## Ti3VO8 (Cm, #8)
GGA-PBEsol results
volume: 12 A^3/atom

## HgCdSeTe (R3m)
GGA-PBE results
volume: 27 A^3/atom

## Be2Ge (Fm-3m), +1.5% biaxial strain in the (110) plane
MACE-MPA-0 (machine-learned potential) results
volume: 13 A^3/atom

## Sc2In3AlN6 (Pm, #6), under uniaxial strain of +2% in the [100] direction
SevenNet-l3i5 (machine-learned potential) results
volume: 12 A^3/atom

## Ag11CuSn4 (Pmm2, #25)
PET-MAD-S 1.6 (machine-learned potential) results
volume: 18 A^3/atom

## rocksalt stannous selenide (Fm-3m, #225)
GGA-PBE results
volume: 28 A^3/atom
expt.: volume = 27.27 Å³/atom (diffraction)

## LaScBr4Cl2 (Pm, #6), under uniaxial strain of +0.75% in the [001] direction
PET-OMat-S+D3(BJ) (machine-learned potential) results
volume: 29 A^3/atom

## Ba3SrNb2O9 (P6_3/mmc, #194), at a pressure of 4 GPa
CHGNet 0.3.0 (machine-learned potential) results
volume: 17 A^3/atom
expt.: Ba3SrNb2O9 (P63/mmc) at ambient pressure: volume = 16.33 Å³/atom (diffraction)

## Cs3Mn8O17 (C2/m, #12)
PBE+U results
volume: 14 A^3/atom

## Ta2O5 (Cmmm), at 7.5 GPa
PET-MAD-S 1.6 (machine-learned potential) results
volume: 13 A^3/atom
expt.: Ta2O5 (Pmmm) at ambient pressure: volume = 12.73 Å³/atom (diffraction)

## AuIn (Pm-3m)
MACE-MPA-0 (machine-learned potential) results
volume: 21 A^3/atom

## In2GaAlN4 (Pm), +1% uniaxial strain along [010]
PET-OMat-S (machine-learned potential) results
volume: 14 A^3/atom